boron nitride (BN) in P-6m2 | rev-vdW-DF2 | formation energy from the elements: -1.37 eV per atom [experiment: BN (P63/mmc): formation enthalpy = -250.7 kJ/mol (powder, 298.15 K, fluorine bomb calorimetry)]
ε-diindium trisulfide | r2SCAN+rVV10 | formation energy from the elements: -0.83 eV per atom [experiment: In2S3 (I41/amd): formation enthalpy = -82.8 kcal/mol (Knudsen mass spectrometry)]
3R-MoTe2 in R3m, sheet, 1 layer | DFT-LDA | formation energy from the elements: -0.26 eV per atom
K2MgH2F2 in I4/mmm | GGA-PBE (remark: doubtful: it includes the strain energy of another functional's geometry) | formation energy from the elements: -1.67 eV per atom
ZrSnS2Se2 in Pm | optB88-vdW (remark: doubtful: it includes the strain energy of another functional's geometry) | formation energy from the elements: -1.00 eV per atom
ordered Sr0.5Ca0.5PbO3 in I-42m | SCAN (remark: doubtful: it includes the strain energy of another functional's geometry) | formation energy from the elements: -1.90 eV per atom
C40 niobium digermanide | SCAN (remark: doubtful: it includes the strain energy of another functional's geometry) | formation energy from the elements: -0.40 eV per atom [experiment: formation enthalpy = -20.8 kcal/mol (298 K)]
Cs2CdS2O6 in R-3m | GGA-PBEsol | formation energy from the elements: -1.62 eV per atom
ordered In0.5Ga0.25Al0.25As in Pm | MACE-MPA-0 (machine-learned potential) | formation energy from the elements: -0.31 eV per atom
EuGe2-type calcium disilicide | PET-MAD-S 1.6 (machine-learned potential) | formation energy from the elements: -0.41 eV per atom [experiment: CaSi2 (6-layer polytype, R-3m): formation enthalpy = -113.4 kJ/mol (powder, 298 K, Knudsen effusion mass spectrometry and microbalance)]
Ti4AgCu in P4/mmm | GGA-PBEsol | formation energy from the elements: -0.10 eV per atom
SnScSbTe4, sheet | PET-OMat-S (machine-learned potential) | formation energy from the elements: -0.56 eV per atom
SnPtSe4 in Imma | GGA-PBE | formation energy from the elements: -0.38 eV per atom
ordered Sc0.5In0.5N in C2/m | GGA-PBEsol | formation energy from the elements: -0.96 eV per atom
Ta4Nb2N3 in Cm | GGA-PBE (remark: doubtful: it includes the strain energy of another functional's geometry) | formation energy from the elements: -1.04 eV per atom
CoTi in Pm-3m | GGA-PBEsol | formation energy from the elements: -0.41 eV per atom [experiment: formation enthalpy = -82.6 kJ/mol (298 K, direct synthesis calorimetry)]